Calculated properties

Cs6GaSb3 (P21/m) was studied in HSE06, where its computed VBM–CBM gap equals 1.21 eV.

Within PBE, Y2Cu5Be12 (R3m) is found to have a computed VBM–CBM gap of 0.00 eV.

Within HSE06, CaBe2N2 (P-3m1) is found to have a computed VBM–CBM gap of 3.08 eV.

Within HSE06, Zn3MoN4 (I-42m) is found to have a computed VBM–CBM gap of 2.81 eV.

TlKF₄ (#152) was studied in HSE06, where its computed VBM–CBM gap equals 4.51 eV.

Within PBE, SmS (Fm-3m) (no spin) (remark: 4f levels left out) is found to have a computed VBM–CBM gap of 0.00 eV. Measurements on SmS (Fm-3m) find a band gap of 0.2 eV (4f-5d transition, approximate).

Within r2SCAN+U, LiFeO2 (P63mc) is found to have a computed VBM–CBM gap of 1.54 eV.

Within r2SCAN+U, AlFeAc₂O₆ (#123) is found to have a computed VBM–CBM gap of 2.67 eV.

Within GW (G0W0@r2SCAN), B14Se5 (Cm) (start: r²SCAN) is found to have a computed VBM–CBM gap of 3.33 eV.

CsIO₃ (#160) was studied in evGW0, where its computed VBM–CBM gap equals 5.27 eV. In experiments on it, the band gap is 4.2 eV (powder).

Within r2SCAN, PtNiCo₄ (#11) is found to have a computed VBM–CBM gap of 0.00 eV.

AcOBr (#129) was studied in HSE06, where its computed VBM–CBM gap equals 5.50 eV.

Within HSE06, GaZn₂CuSe₄ (#82) is found to have a computed VBM–CBM gap of 1.74 eV.

Fe₂Ce₅B₆ (#166) was studied in r2SCAN, where its computed VBM–CBM gap equals 0.00 eV.

Ga₂Au₂Sr (#129) was studied in r2SCAN, where its computed VBM–CBM gap equals 0.00 eV.

Within r2SCAN, Pt₂RhCo₂ (#139) is found to have a computed VBM–CBM gap of 0.00 eV.

AlKTe₂ (#140) was studied in HSE06, where its computed VBM–CBM gap equals 2.43 eV.

Within HSE06, AgLuOSe (#31) is found to have a computed VBM–CBM gap of 2.05 eV.

Within HSE06, LiZnVO4 (Imma) is found to have a computed VBM–CBM gap of 4.26 eV.

RuCa₂O₄ (#61) was studied in HSE06, where its computed VBM–CBM gap equals 2.02 eV.

Within r2SCAN, VNbMgB₆ (#187) is found to have a computed VBM–CBM gap of 0.00 eV.

Within HSE06+D3, AgCsCl₃ (#139) is found to have a computed VBM–CBM gap of 0.14 eV.

Within r2SCAN+rVV10, CaPbFe2O6 (C2/m) is found to have a computed VBM–CBM gap of 1.29 eV.

CoLiAsO₄ (#62) was studied in r2SCAN+U, where its computed VBM–CBM gap equals 2.95 eV.